Within LAK, Hf2SnSiO8 (space group I-4m2) (-4.5% biaxial strain in the (110) plane) is found to have a calculated electronic band gap of 4.8 eV.

AgNiCu2Al4 (space group Pmmm) was studied in LDA (VWN), where its density of states within about 0.2 eV of the Fermi energy equals 0.229 states/eV per atom.

Within DFT (PBE), barium nickel silicide (Ba3Ni4Si16) (space group No. 139) is found to have a largest local magnetic moment (spin contribution) of 0.000 μB.

titanium tungsten zirconium silicide (TiW2ZrSi4) (space group No. 25) (using the TiW2NbSi4 cell parameters) was studied in DFT (PBE), where its calculated electronic band gap equals 0.0 eV.

Within PET-MAD-S 1.6 (machine-learned potential), lead germanide (PbGe7) (space group No. 25) is found to have a G_VRH of 30.66 GPa, a Hill-averaged Young's modulus of 77.51 GPa, a Poisson's ratio (Voigt–Reuss–Hill average) of 0.264, a longitudinal wave speed cL in a polycrystal of 4.026 km/s, a polycrystalline shear wave velocity of 2.279 km/s and a θD^el of 257.5 K.

Ge4SnSiN8 (space group No. 160) was studied in DFT (PBEsol), where its cell volume per atom equals 10 Å³/atom.

tungsten chromium oxide (WCrO6) (space group No. 123) was studied in DFT (PBE), where its cell volume per atom equals 13 Å³/atom.

Within DFT (PBE), Ni2B (space group I4/mcm) (+1% biaxial strain in the (100) plane) is found to have a c-axis lattice parameter of 4.308 Å, a density of 7.976 g cm⁻³, an avg. NN distance rNN of 2.131 Å, a shortest bond length from Ni to its first coordination sphere of 2.131 Å and a maximum first-shell bond length around nickel of 2.754 Å. Experiment gives unstrained Ni2B (I4/mcm) a = 4.992, c = 4.247 Å and a density of 7.9 g/cm³ (298 K).

Within DFT (PBEsol), hcp Y (space group P63/mmc) is found to have a density of 4.721 g cm⁻³, an avg. NN distance rNN of 3.482 Å, an a-axis lattice constant of 3.593 Å, a c-axis lattice parameter of 5.593 Å and a mean distance d_avg of the 12 nearest atoms from the Y site of 3.538 Å. In experiments on it, the density is 4.469 g/cm³ (α, hcp) and a = 3.66 Å (hcp, 298 K).

Within rSCAN, AlGa2SbAs2 (space group No. 44) (remark: doubtful: it includes the strain energy of another functional's geometry) is found to have a formation energy per atom of -0.4 eV atom⁻¹.

intermetallic FeCoNi (space group No. 25) was studied in DFT (PBEsol), where its a-axis lattice constant equals 2.468 Å, its b lattice parameter equals 3.484 Å, its c-axis lattice parameter equals 7.442 Å, its density equals 9.005 g cm⁻³ and its avg. NN distance rNN equals 2.438 Å.

GaN (gallium(III) nitride) ((0001) biaxial strain, ε = -1.5%) was studied in GFN1-xTB (tight binding), where its cell volume per atom equals 13 Å³/atom. In the lab, unstrained GaN (P63mc) shows a volume of 11.52 Å³/atom (diffraction).

Within SevenNet-0 (machine-learned potential), SnGeTeSe (space group No. 8) is found to have a formation energy per atom of -0.3 eV atom⁻¹.

intermetallic NiPd2In (space group No. 216) (pressure: 4 GPa) was studied in DFT (PBEsol), where its density of states within about 0.2 eV of the Fermi energy equals 0.511 states/eV per atom and its avg. Fermi velocity vF equals 5.216 10⁵ m/s.

Within RPBE, tin zinc selenide (SnZnSe2) (space group No. 140) is found to have a density of states within about 0.4 eV of the Fermi energy of 0.431 states/eV per atom.

A 2D slab of lead mercury selenide (PbHgSe2) (strained +0.75% along both in-plane axes) was studied in DFT (PBEsol), where its CBM effective mass equals 0.04 m0.

Within DFT (PBE), niobium molybdenum nitride (NbMoN2) (space group No. 164) (uniaxial strain ∥ [0001]: +3%) (remark: doubtful) is found to have a strain energy of 19.03 meV/atom.

Within PBE+D3(BJ), MoAsF (space group No. 160) (uniaxial strain ∥ [1-100]: +1.5%) is found to have an a-axis lattice constant of 3.063 Å, a c-axis lattice parameter of 17.95 Å, a density of 6.543 g cm⁻³, an avg. NN distance rNN of 2.303 Å, a shortest bond length from As to its first coordination sphere of 2.531 Å and a maximum first-shell bond length around arsenic of 2.543 Å.

A sheet of BN (+1.2% uniaxial strain along a shortest lattice vector) was studied in r2SCAN meta-GGA, where its ionization potential equals 6.1 eV.

SnSi4Ge5 (space group No. 8) (uniaxial strain ∥ [010]: +1.5%) was studied in DFT (PBEsol), where its calculated direct band gap equals 0.552 eV.

intermetallic VNb (space group No. 11) was studied in vdW-DF, where its lowest zone-centre optic mode frequency (negative when imaginary) equals 116.1 cm⁻¹.

intermetallic Co3Cu3Sn2 (space group No. 25) (uniaxial strain ∥ [100]: -1.2%) was studied in DFT (PBEsol), where its maximum first-shell bond length around copper equals 2.910 Å and its strain averaged over the two transverse directions equals 0.400 %.

magnesium zinc oxide (MgZn3O4) (space group No. 8) (shear strain of +5.4% between the [010] and [100] directions) was studied in DFT-LDA, where its calculated direct band gap equals 1.159 eV. As measured, MgZn3O4 (alloy, P63mc) has a band gap of 3.83 eV (film, optical absorption).

Within DFT-LDA, Zn2AsBr (space group No. 156) ((11-20) biaxial strain, ε = +3%) is found to have a strain component in the direction normal to (11-20) of -2.065 %.

SnSi2Ge3 (space group No. 156) ((0001) biaxial strain, ε = +0.5%) was studied in DFT (PBEsol), where its density of states within about 0.2 eV of the Fermi energy equals 0.049 states/eV per atom, its strain energy equals 0.487 meV/atom and its average in-plane stress (σxx + σyy)/2 (tensile > 0) equals 0.760 GPa.

AlB3N4 (space group No. 44) (pressure: 3 GPa) was studied in rev-vdW-DF2 (remark: doubtful), where its hole effective mass (harmonic mean over directions) equals 1.086 m0.

calcium strontium zirconium oxide (CaSrZr2O6) (space group No. 65) was studied in SevenNet-0+D3(BJ) (machine-learned potential), where its lowest zone-centre optic mode frequency (negative when imaginary) equals -109.3 cm⁻¹.

Within rev-vdW-DF2, titanium tantalum sulfide (TiTaS4) (space group No. 164) is found to have a density of states within about 0.2 eV of the Fermi energy of 0.370 states/eV per atom, a G_VRH of 34.66 GPa, a Hill-averaged Young's modulus of 83.42 GPa, an elastic stiffness constant C11 of 163.3 GPa, an elastic stiffness constant C12 of 33.76 GPa and an elastic stiffness constant C13 of 11.35 GPa.

Within GFN1-xTB (tight binding), 2H-WSSe ((0001) biaxial strain, ε = -1%) (remark: doubtful: it relaxed to a cell whose proportions differ from the given one's by over 8%) is found to have a calculated electronic band gap of 1.5 eV. As measured, WSSe (P3m1) has an optical gap of 1.84 eV (film, 1 layer, photoluminescence band centre).

zirconium niobium tungsten carbide (ZrNbWC3) (space group No. 156) was studied in r2SCAN meta-GGA, where its density equals 9.764 g cm⁻³, its avg. NN distance rNN equals 2.235 Å, its a-axis lattice constant equals 3.191 Å, its c-axis lattice parameter equals 7.794 Å and its mean distance d_avg of the 6 nearest atoms from the Zr site equals 2.315 Å.

Within DFT (PBEsol), AlScSi2O7 (space group No. 5) ((100) biaxial strain, ε = -1.5%) is found to have a calculated direct band gap of 4.557 eV.

Within DFT-LDA, NiGeAs (space group F-43m) is found to have a lowest zone-centre optic mode frequency (negative when imaginary) of 156.4 cm⁻¹.